Calculated properties

| Formula | Space group | System | experiment | Functional | Remark | Theoretical bandgap [eV] |
|---|---|---|---|---|---|---|
| L12 CrPt3 | - | - | - | optB88-vdW | - | 0.00 |
| tetragonal CdSiN2 | I-42d, tetragonal | - | - | DFT-HSE06 | - | 2.90 |
| alpha-CdP2 | - | +2.4% (001) biaxial strain, out-of-plane dimension fixed | unstrained CdP2 (phase not stated): band gap 2.02 eV | M05-2X | - | 3.94 |
| cubic Ag3SbO4 | P-43n, cubic | - | - | HSE12 | doubtful | 1.19 |
| rhombohedral In3GaTe2Se2 | R3m, rhombohedral | +1.5% shear, axes [1-100] and [11-20] | - | PBE0+SOC | - | 0.92 |
| tetragonal BeCu2Br4 | I-42m, tetragonal | - | - | r2SCANh | - | 3.25 |
| hexagonal Ca2Cu2PAs | P-6m2, hexagonal | - | - | r2SCAN+D3(BJ) | doubtful: the gap is so narrow that the bands may be crossed or inverted | 0.02 |
| monoclinic SiC | C2/m, monoclinic | - | SiC (6H, P63mc): band gap 3.03 eV (0 K, indirect) | DFT-HSE06 | - | 1.02 |
| Be2SeS | Cmmm | - | - | WC | - | 2.92 |
| tetragonal RuO2 | P4_2/mnm, tetragonal | +3% (110) biaxial strain, out-of-plane dimension fixed | unstrained RuO2 (rutile, P42/mnm): band gap 0 eV (metallic, no gap) | WC | - | 0.00 |
| orthorhombic Y2ZnSb | Amm2, orthorhombic | - | - | LDA (VWN) | - | 0.00 |
| orthorhombic Ga2BP3 | Cmc2_1, orthorhombic | [010] axis strained uniaxially by -0.75% | - | LC-ωPBE | - | 6.24 |
| orthorhombic SrPd | Cmcm, orthorhombic | - | - | SG4 | - | 0.00 |
| tetragonal RuRh3Al4 | P4/mmm, tetragonal | constrained to the RuCo3Al4 lattice | - | DFT-HSE06 | - | 0.00 |
| Pd5Ge2Si3 | P4/mmm | - | - | rev-vdW-DF2 | - | 0.00 |
| hexagonal Cd3SeTe2 | P6_3mc, hexagonal | - | - | evGW0@r2SCAN | - | 1.30 |
| Sr2SnO4 | Cmce | - | optical gap 4.6 eV (roughly, at an unstated temperature, by optical absorption) | DFT-HSE06 | - | 4.67 |
| cubic HfNb | Fd-3m, cubic | - | HfNb (phase not stated): band gap 0 eV (a metal, no gap) | DFT (LDA) | - | 0.00 |
| VPtGa | F-43m | on the lattice of NbPtGa | - | DFT-HSE06 | - | 1.21 |
| LaAlSn2 | P-3m1 | on the lattice of LaAlGe2 | - | DFT (LDA) | - | 0.00 |
| trigonal CdSnTeO6 | P312, trigonal | - | - | DFT-HSE06 | - | 3.31 |
| monoclinic Cu2GeTe3 | Cm, monoclinic | - | - | DFT-HSE06 | - | 0.00 |
| ScSbO4 | I41/a | - | - | DFT-HSE06 | - | 4.50 |
| monoclinic Fe6Co4MnNi | C2/m, monoclinic | - | - | DFT-r2SCAN | - | 0.00 |